| Formula | Space group | Theory | Remark | Energy of formation [eV/atom] | experimental value |
|---|---|---|---|---|---|
| Ni4ScZn | F-43m | DFT (LDA) | doubtful: it includes the strain energy of another functional's geometry | -0.44 | - |
| InLu2Ni4Si3 | P-4m2 | LAK | doubtful: it includes the strain energy of another functional's geometry | -0.54 | - |
| BaLaMg2Ni | P4/mmm | DFT-r2SCAN | - | -0.12 | - |
| AuCuO4Sr2 | C2/m | DFT (LDA) | - | -2.00 | - |
| CdGeNa2Se3Te | Cm | optB88-vdW | doubtful: it includes the strain energy of another functional's geometry | -0.65 | - |
| IrLa2O5 | I4/m | DFT-r2SCAN | - | -2.68 | - |
| CuInS2 | R-3m | DFT-PBEsol | - | -0.39 | CuInS2 (I-42d): formation enthalpy -221.7 kJ/mol |
| S8Se2Sn4Ta | P3m1 | r2SCAN+rVV10 | - | -0.64 | - |